Calculated properties

With r²SCAN, we obtain for Cu12K3RbSe8 in P-3m1 a formation energy of -0.51 eV/atom. Calculations on GaMgBaLiSiN4 in I4_1/a with r2SCAN+rVV10 yield a formation energy of -1.00 eV/atom. With HSE, we obtain for smithsonite (ZnCO3) in R-3c a calculated band gap E_g of 5.80 eV. Calculations on InOs3Sc4 in P4/mmm with r²SCAN yield a K_0 of 145 GPa. With r²SCAN, we obtain for a VS(21-30) slab in P6_3/mmc a surface energy per unit area of 1.43 J/m^2. With r2SCANh, we obtain for InAg23BAs7S32 in P1 a formation energy of -0.20 eV/atom. With r²SCAN, we obtain for WCa2TeO8 in Pnc2 a formation energy of -2.41 eV/atom. Calculations on NiCoSb in F-43m with r²SCAN yield a density of 8.26 g/cm³, a decomposition energy ΔE_d (compound minus competing phases) of 200 meV atom⁻¹, a cohesive energy (E_coh) of 3.95 eV/atom and a density of states at the Fermi energy of 0.85 per eV per atom. Calculations on SnNi4Ge in Pmn2_1 with r²SCAN yield a modulus of elasticity in shear of 33 GPa and an elastic modulus (E) of 94 GPa. Calculations on the (10-12) surface of BaPd in P63/mmc with r²SCAN yield a surface energy per unit area of 0.62 J/m^2. With r2SCAN+rVV10, we obtain for AlSe in P-62c a total magnetic moment per atom of 0.00 μ_B/atom. With HSE, we obtain for c-Zr3N4 in I-43d a total magnetic moment per atom of 0.00 μ_B/atom. Calculations on Li17MnN6 in Immm with HSE yield a calculated band gap E_g of 0.73 eV. Calculations on Sn2HfO6 in P4_2/mnm with HSE yield a formation energy of -2.30 eV/atom. With r²SCAN, we obtain for a ZnO(10-10) slab an E_vac − E_VBM of 5.87 eV. In the lab, the (10-10) surface of ZnO (P63mc) shows an ionisation energy of 8 eV ((10-10) face). With r²SCAN, we obtain for the (111) surface of Cs4Na2Gd2H3F9 in Pm-3m a surface energy per unit area of 0.38 J/m^2. With r2SCAN+rVV10, we obtain for Zn3ScSr in R-3m a K_0 of 43 GPa. With r²SCAN, we obtain for Hf2Sc20Ba4Cs2Ge6N17 in I4/mmm (remark: the magnetic order is undecided) a total magnetic moment per atom of 0.02 μ_B/atom. With r2SCAN+U, at the ground state's structure, we obtain for Gd2Si2O7 in Pnma an estimated E_C − E_5d(Ce³⁺) of 0.70 eV. With r2SCAN+rVV10, we obtain for RbHfON in R3m a density of 8.00 g/cm³, a decomposition energy ΔE_d (compound minus competing phases) of 109 meV atom⁻¹ and a cohesive energy (E_coh) of 5.92 eV/atom. Calculations on rutile HfO2 in P42/mnm with r2SCAN+U yield a mean atomic volume of 12.6 Å³ per atom. As measured, HfO2 (P21/c) has a volume of 11.53 Å³/atom (diffraction). With r²SCAN, we obtain for OsRuSi2 in Fm-3m a density of 11.53 g/cm³, a decomposition energy ΔE_d (compound minus competing phases) of 22 meV atom⁻¹, a cohesive energy (E_coh) of 6.44 eV/atom and a density of states at the Fermi energy of 0.12 per eV per atom. With the study of doping limits (r2SCAN, against HSE06's band edges), we obtain for KLiGe4Si2P6 in Pm a p-type doping limit above the VBM of 1.06 eV, a CBM energy minus n-type Fermi-level pinning energy of 0.95 eV and a min(n-type doping limit below CBM, p-type doping limit above VBM) of 0.95 eV. Calculations on orthorhombic FeLaO3 with r²SCAN yield a mean atomic volume of 12.1 Å³ per atom. Experimentally, it has a volume of 12.10 Å³/atom (50 K, diffraction). Calculations on Rh4Ge3Sb6Se3 in R-3 with r2SCAN+rVV10 yield a formation energy of -0.44 eV/atom. Calculations on MnZrGe in P4/nmm with r²SCAN yield a mean energy for a set of vacant lattice sites of 2.22 eV. With r²SCAN, we obtain for SrGe in Pnma a total magnetic moment per atom of 0.00 μ_B/atom. Calculations on AlInCdGeP4 in I-4 with r²SCAN yield a total magnetic moment per atom of 0.00 μ_B/atom. With RPBE, we obtain for the (0001) surface of Rh5Ge3 in R-3m a C adsorption energy (RPBE) of 2.56 eV. Calculations on Ta2Hf4KN9 in C2/m with r²SCAN yield a mean atomic volume of 15.6 Å³ per atom. Calculations on CaBe2Ge2-type Ir2LaSi2 with r²SCAN yield a density of 10.93 g/cm³, a decomposition energy ΔE_d (compound minus competing phases) of 23 meV atom⁻¹, a cohesive energy (E_coh) of 6.61 eV/atom and a density of states at the Fermi energy of 0.54 per eV per atom. Calculations on B4As3P in Pmn2_1 with r²SCAN yield a formation energy of -0.18 eV/atom.